Computed values

SrLaAuTe2Se in Cmcm / r2SCAN and r2SCAN+rVV10 / electronic permittivity: 8.58 / ionic permittivity: 10.9 / refractive index: 2.93 / birefringence: 0.029 / reflectance below the gap: 0.241 / electronic polarisability: 30.7 Å³ per formula unit
Ba₃Y₂Cu₂PtO₁₀ in C2/m, No. 12 / r2SCAN and HSE06 / electronic permittivity: 4.33 / ionic permittivity: 10.5 / refractive index: 2.08 / birefringence: 0.154 / reflectance below the gap: 0.123 / electronic polarisability: 32.5 Å³ per formula unit
LaScTeO₆ in P3̄1c, No. 163 / r²SCAN / electronic permittivity: 3.75 / ionic permittivity: 11.7 / refractive index: 1.94 / birefringence: 0.100 / reflectance below the gap: 0.102 / electronic polarisability: 14.5 Å³ per formula unit
Y₃BiO₆ in Cmc2₁, No. 36 / r²SCAN (remark: has imaginary modes) / electronic permittivity: 4.76 / refractive index: 2.18 / birefringence: 0.130 / reflectance below the gap: 0.138 / electronic polarisability: 19.2 Å³ per formula unit / highest polar longitudinal frequency: 609 cm-1
Cs3Fe2S4 in Pnma / HSE / electronic permittivity: 4.83 / refractive index: 2.20 / birefringence: 0.665 / reflectance below the gap: 0.140 / electronic polarisability: 35.6 Å³ per formula unit
In₂CrTeO₈ in Cmmm, No. 65 / HSE / electronic permittivity: 4.75 / refractive index: 2.18 / birefringence: 0.410 / reflectance below the gap: 0.138 / electronic polarisability: 18.7 Å³ per formula unit
TaMo₂O₆ in P4₂nm, No. 102 / HSE / electronic permittivity: 7.76 / refractive index: 2.79 / birefringence: 0.105 / reflectance below the gap: 0.222 / electronic polarisability: 17.6 Å³ per formula unit
BiGaTe in Pm, No. 6 / r2SCAN and r2SCAN+rVV10 / electronic permittivity: 10.0 / ionic permittivity: 1.73 / refractive index: 3.17 / birefringence: 0.507 / reflectance below the gap: 0.270 / electronic polarisability: 18.7 Å³ per formula unit
CoMn₃O₈ in R3̄m, No. 166 / HSE / electronic permittivity: 6.89 / refractive index: 2.62 / birefringence: 1.212 / reflectance below the gap: 0.201 / electronic polarisability: 19.6 Å³ per formula unit
VSbSe₄ in C2/m, No. 12 / HSE / electronic permittivity: 12.5 / refractive index: 3.54 / birefringence: 1.171 / reflectance below the gap: 0.313 / electronic polarisability: 27.7 Å³ per formula unit
MgAu(SeO₃)₂ in C2/m, No. 12 / HSE / electronic permittivity: 3.72 / refractive index: 1.93 / birefringence: 0.437 / reflectance below the gap: 0.101 / electronic polarisability: 16.9 Å³ per formula unit
zinc germanium dinitride in P2₁/c, No. 14 / HSE / electronic permittivity: 4.97 / refractive index: 2.23 / birefringence: 0.040 / reflectance below the gap: 0.145 / electronic polarisability: 6.50 Å³ per formula unit; vs experiment: ZnGeN2 (alloy, P63mc): refractive index = 2.35 (film, at 632.8 nm, rutile prism coupling)